DFT results

According to PBEsol, TaN (space group P-62m) has an atomic volume of 11.2 A^3/atom. As measured, it has a volume of 11.34 Å³/atom (diffraction).

According to PBEsol, ordered Ga0.5Al0.5As0.5Sb0.5 (space group Pmm2, orthorhombic) has an atomic volume of 25.8 A^3/atom.

According to LAK, Al6N2As3Sb (space group P3m1, trigonal) (on the lattice of Ga6N2As3Sb) has a theoretical E_g of 0.00 eV.

At the PBEsol level, Ba2Zr6BCl17 (space group I4/m, tetragonal) (at 0.5 GPa) shows an atomic volume of 24.4 A^3/atom. When Ba2Zr6BCl17 (I4/m) at ambient pressure is measured, the volume is 25.01 Å³/atom (diffraction).

At the PBE level, a sheet of Bi2Te3 shows a mean nearest-neighbour distance of 2.998 Å, a separation of the outermost nuclei along the surface normal of 6.577 Å, a length of lattice vector a of 4.406 Å, a lattice constant b of 11.07 Å and an average distance from the Bi site to its first coordination shell of 3.113 Å.

According to PBE, cubic double perovskite Ba2CaOsO6 (at 6 GPa) has a net magnetic moment μ of 0.19 μB per atom.

At the PET-OMAD-S (machine-learned potential) level, Cu2CdGeTe4 (space group I-4, tetragonal) (+1.5% biaxial strain in the (110) plane) shows an atomic volume of 28.7 A^3/atom.

According to PBE, a sheet of ZrPtS4 (-1% uniaxial strain in its plane, at right angles to a shortest lattice vector) has an elastic strain energy of 0.658 meV per atom and a uniaxial membrane stress (negative in compression) of -0.495 N/m.

According to PBE, Na2CoSnO4 (space group C2/m, monoclinic) (+2% biaxial strain in the (001) plane) (remark: doubtful: the gap is so narrow that the bands may be inverted) has a directionally averaged hole effective mass (harmonic mean) of 7.622 m₀.

At the r2SCAN level, Nb2CAs MAX phase (space group P63/mmc) (-0.75% biaxial strain in the (0001) plane) shows a length of lattice vector a of 3.319 Å, a unit cell dimension c of 11.95 Å, a calculated density of 7.948 g cm⁻³, a mean nearest-neighbour distance of 2.335 Å, a shortest As–neighbor distance in the first coordination shell of 2.670 Å and a maximum distance from As to its first-shell neighbors of 2.670 Å. In the lab, unstrained Nb2CAs (MAX phase, P63/mmc) shows a = 3.31, c = 11.9 Å. In the lab, unstrained Nb2CAs (P63/mmc) shows a density of 8.05 g/cm³.

According to BLYP, WC-type molybdenum phosphide has a lowest Γ-point phonon frequency excluding acoustic modes (imaginary reported as negative) of 349.7 cm^-1.

At the PW91 level, eta-Hf3N2 (space group R-3m) (-2% uniaxial strain along [0001]) shows a near-Fermi-level density of states (DOS, window half-width ≈ 0.2 eV) of 0.303 states/eV per atom.

According to PBEsol, Co4B3 (space group C2/c, monoclinic) (-0.5% uniaxial strain along [100]) has a length of lattice vector a of 6.210 Å, a lattice constant b of 4.855 Å, a unit cell dimension c of 7.573 Å, a calculated density of 7.935 g cm⁻³, a mean nearest-neighbour distance of 1.946 Å and a shortest Co–neighbor distance in the first coordination shell of 1.979 Å.

According to PBE+D3(BJ), CdSe (space group Fm-3m) (started as rocksalt) has a calculated density of 7.011 g cm⁻³, a mean nearest-neighbour distance of 2.830 Å, a length of lattice vector a of 5.660 Å and a smallest separation between any cadmium atom and another atom of 2.830 Å. When CdSe (P63mc) is measured, the density is 5.74 g/cm³ (300 K).

At the LDA level, IrCo3 (space group P-6m2, hexagonal) shows a near-Fermi-level density of states (DOS, window half-width ≈ 0.4 eV) of 1.140 states/eV per atom and a largest local spin magnetic moment μ_spin of 1.561 μ_B.

At the PET-OMat-S (machine-learned potential) level, calcite-type vanadium borate (+1.2% biaxial strain in the (0001) plane) shows an elastic strain energy of 3.291 meV per atom and an average in-plane normal stress (+ tensile, − compressive) of 4.689 GPa.

According to MACE-MPA-0+D3(BJ) (machine-learned potential), w-aluminum nitride (+3.6% shear strain between [0001] and [1-100]) has an elastic strain energy of 4.470 meV per atom and a stress in shear of 3.821 GPa.

At the r2SCAN level, Sc4IrCuZn2 (space group R-3m, rhombohedral) (on the lattice of Lu4IrCuZn2) shows a near-Fermi-level density of states (DOS, window half-width ≈ 0.2 eV) of 0.531 states/eV per atom.

At the PBEsol level, Na3Cu5O4 (space group Cm, monoclinic) (-2.4% biaxial strain in the (001) plane) shows an atomic volume of 13.4 A^3/atom.

At the MACE-MPA-0 (machine-learned potential) level, Ti3Mo3Al2C4 (space group P3m1, trigonal) shows an atomic volume of 12.3 A^3/atom.

According to r2SCAN, Ru3Ir (space group P-3m1, trigonal) (-1% biaxial strain in the (11-20) plane) has an atomic volume of 13.6 A^3/atom.

According to LDA, SnPbSi6 (space group R3m, rhombohedral) (-1.5% biaxial strain in the (0001) plane) has a theoretical E_g of 0.00 eV.

At the PBEsol level, PbRuO4 (space group Cmmm, orthorhombic) (at 12 GPa) shows a near-Fermi-level density of states (DOS, window half-width ≈ 0.4 eV) of 0.390 states/eV per atom and a largest local spin magnetic moment μ_spin of 0.917 μ_B.

According to PBEsol, CaTaNb2O6 (space group Cm, monoclinic) (on the lattice of BaTaNb2O6) has a mean nearest-neighbour distance of 1.962 Å and a mean distance d_avg of the 12 nearest atoms from the Ca site of 2.829 Å.